DFT results

AsGaInSb (P3m1), ε_biax = -0.5% in the (0001) plane
functional: DFT (PBE)
lattice strain perpendicular to the (0001) planes: 0.232 %

ZrSiGe2 (P3m1)
functional: DFT (PBEsol)
D_calc: 4.426 g/cm3
mean nearest-neighbour distance: 2.465 angstrom
cell length a: 4.031 angstrom
unit-cell edge length c: 14.10 angstrom
⟨d⟩ from the Zr site to its 4 NNs: 2.628 angstrom

PbHgTe₂ (lead mercury telluride) (R3m), (0001) biaxial strain, ε_∥ = +3.6%, ε_⊥ = 0
functional: PBE+D3(BJ)
effective mass of electrons: 0.43 mₑ

SnSi₁₃ (tin silicide) (R3)
functional: DFT (PBEsol)
second-order elastic constant C13: 42.53 GPa
second-order elastic constant C33: 180.7 GPa
second-order elastic constant C44: 51.93 GPa
isotropic Poisson ratio (VRH): 0.234
hardness (Vickers, empirical estimate): 8.649 GPa
speed of sound (longitudinal, polycrystalline): 7.739 km s⁻¹

NaAu₃S₂ (sodium gold sulfide) (C2/m), P = 1.5 GPa
functional: HSE06@PBE
calculated band gap: 1.69 eV

In2SbBi (P21/m), +0.8% biaxial strain in the (001) plane
functional: DFT (PBEsol)
remark: doubtful
E(ε) − E(0): 0.538 meV/atom

rhombohedral BaO₃Ti
functional: DFT (PBE)
volume: 13.5 Å3/atom
experiment: volume 12.84 Å³/atom (diffraction)

CdPbBi₂ intermetallic (P4̄m2)
functional: DFT-LDA
remark: doubtful
DOS within ~0.2 eV of E_F: 0.338 states/eV per atom

pyrite-type GeO₂, P = 3 GPa
functional: PBE0@PBE
calculated band gap: 3.62 eV
experiment: GeO2 (rutile, P42/mnm) at ambient pressure: band gap 4.6 eV

BaLaNi₂S₆ (barium lanthanum nickel sulfide) (Fm3̄m), fixed CaLaNi₂S₆ cell
functional: r2SCAN meta-GGA
DOS within ~0.2 eV of E_F: 0.589 states/eV per atom
largest atomic spin magnetic moment: 0.000 μB

YInN₂ (yttrium indium nitride) (R3̄m)
functional: rev-vdW-DF2
effective mass of electrons: 0.16 mₑ

S₄Se₂Sn₂Ta (P3m1)
functional: r2SCAN+rVV10
DOS within ~0.2 eV of E_F: 0.247 states/eV per atom

B2 ClTl
functional: DFT (PBE)
volume: 29.5 Å3/atom
experiment: volume 29.68 Å³/atom (diffraction)

Al₃PSb₂ (Imm2), fixed Ga₃PSb₂ cell
functional: DFT (PBEsol)
bulk modulus B: 69 GPa

GeO₄Si (P4̄2₁m), uniaxially strained by +0.5% along [001]
functional: rigid-ion Morse (force field)
E(ε) − E(0): 0.292 meV/atom
σ (uniaxial, tension positive): 2.153 GPa

KGe3P3 (Pmc21)
functional: DFT-LDA
cell length a: 3.613 angstrom
b-axis length: 8.916 angstrom
unit-cell edge length c: 10.39 angstrom
D_calc: 3.470 g/cm3
mean nearest-neighbour distance: 2.453 angstrom
shortest Ge–neighbor distance in the first coordination shell: 2.307 angstrom